Computed values

compound & space group & case & method & remark & result & lab value \\
\hline
Ta4AuC2P & P-6m2 & - & PET-MAD-S 1.6 (machine-learned potential) & - & isotropic shear modulus μ (Hill approximation) 99.78 GPa; isotropic Young's modulus in the Voigt–Reuss–Hill (VRH) scheme 257.8 GPa; second-order elastic constant C$_{11}$ 312.1 GPa; second-order elastic constant C$_{12}$ 119.2 GPa; second-order elastic constant C$_{13}$ 165.8 GPa; second-order elastic constant C$_{33}$ 348.6 GPa & - \\
BiNiO3 & R-3c & - & hybrid DFT (HSE06) & - & theoretical bandgap energy 0.00 eV & BiNiO3 (triclinic distorted perovskite, P-1): band gap = 1.1 eV (powder, soft X-ray emission and absorption) \\
Ag-Al compound Ag$_5$Al$_4$ & P$\bar{1}$ & under uniaxial strain of -0.75% in the [001] direction & DFT (r2SCAN) & - & average volume per atom 16.4 A^3/atom & - \\
MgRuIn & Amm2 & - & r2SCAN+D3(BJ)-ATM & - & N(E) within ~0.2 eV of E$_F$ 0.372 states/eV per atom & - \\
CMo$_3$N$_2$Ti$_3$ & P31m & - & DFT (r2SCAN) & - & average volume per atom 12.3 A^3/atom & - \\
rubidium potassium cadmium phosphide (Rb$_2$K$_2$CdP$_2$) & R$\bar{3}$m & - & DFT (PBEsol) & - & conduction-band effective mass 0.26 mₑ & - \\
Ta-Co compound TaCo$_5$ & Cmmm & ferromagnetic & GAM & - & N(E) within ~0.4 eV of E$_F$ 0.948 states/eV per atom; spin polarisation in the vicinity of the Fermi level -61.27 %; largest local spin magnetic moment μ$_{spin}$ 1.586 Bohr magnetons & - \\
Mn-Pd compound MnPd$_5$ & Amm2 & - & PET-OMat-S (machine-learned potential) & - & average volume per atom 15.2 A^3/atom & - \\
Sc6WO12 & R-3 & at 4.5 GPa & WC & - & theoretical bandgap energy 3.18 eV & - \\
scheelite-type MoO$_4$Sr & - & under an applied pressure of 4 GPa & vdW-DF2 & - & theoretical lowest direct band-gap energy E$_{dir}$ 3.477 eV & - \\
scandium aluminum gallium nitride (Sc$_3$AlGaN$_5$) & Imm2 & - & DFT (PBEsol) & doubtful & static dielectric constant 86.1 & - \\
FeSnAl & I4mm & - & DFT (r2SCAN) & - & formation energy per atom 0.18 eV/atom & - \\